First-principles data

With r²SCAN+D3(BJ), we obtain for rhombohedral AsI₃ (arsenous iodide) (space group R3̄) (1.5 GPa) a computed VBM–CBM gap of 2.09 eV. In experiments on AsI3 (R-3) at ambient pressure, the band gap is 2.54 eV (single crystal, linear extrapolation to 0 K).
With revPBE, we obtain for rock salt lead monotelluride (+2% [001] uniaxial strain, lateral dimensions fixed) a computed VBM–CBM gap of 0.90 eV. When unstrained PbTe (Fm-3m) is measured, the band gap is 0.3 eV (approximate).
With HSE06 hybrid DFT, we obtain for KFeHf2O6 (space group Amm2) (remark: not the ground state) a computed VBM–CBM gap of 2.62 eV.
With B3PW91, we obtain for zinc blende ZnS (space group F4̄3m) a computed VBM–CBM gap of 3.32 eV. In the lab, ZnS (F-43m) shows a band gap of 3.6 eV (sphalerite).
Calculations on tetragonal MgSnO₂ (space group P4mm) with DFT-LDA yield a computed VBM–CBM gap of 1.38 eV.
With PW91, we obtain for BiP3Se2Te4 (space group Imm2) (at 6 GPa) a computed VBM–CBM gap of 0.00 eV.
Calculations on YSc2InN4 (space group I-4m2) with WC yield a computed VBM–CBM gap of 0.73 eV.
Calculations on 4H-SiC (space group P63mc) (-2.4% uniaxial strain along [0001], other dimensions held) with GW (G0W0@PBEsol) yield a computed VBM–CBM gap of 2.98 eV. Experimentally, unstrained SiC (4H polytype, P63mc) has a band gap of 3.26 eV.
Calculations on monoclinic ordered W₀.₇₅Mo₀.₂₅SeTe (space group Pm) (+2.4% [100] uniaxial strain) with DFT-LDA yield a computed VBM–CBM gap of 0.74 eV.
With DFT (PBE), we obtain for GaSb (space group I-4m2) a computed VBM–CBM gap of 0.00 eV. In experiments on GaSb (phase not stated), the band gap is 0.7 eV (300 K, bulk).
Calculations on monoclinic ordered Hf₀.₆₂₅Ti₀.₃₇₅N (space group C2/m) (strained +5.4% in shear between [010] and [001]) with DFT (PBEsol) yield a computed VBM–CBM gap of 0.00 eV.
Calculations on Ti5HfCN5 (space group Cm) (-1% uniaxial strain along [100]) with DFT (PBE) yield a computed VBM–CBM gap of 0.00 eV.
With PBE+D3, we obtain for a sheet of Sn₃BaO₄ (keeping the PbSn₃O₄ lattice) (remark: doubtful) a computed VBM–CBM gap of 2.34 eV.
With HSE03, we obtain for monoclinic TiSiO₄ (titanium orthosilicate) (space group P2) a computed VBM–CBM gap of 5.21 eV.
Calculations on tetragonal Ti₂SnSr₃O₉ (space group P4/mmm) with PBE0 yield a computed VBM–CBM gap of 4.05 eV.
With DFT (PBE), we obtain for rhombohedral Sr₂SiCO₆ (space group R32) (+1% equibiaxial strain in (0001)) a computed VBM–CBM gap of 3.32 eV.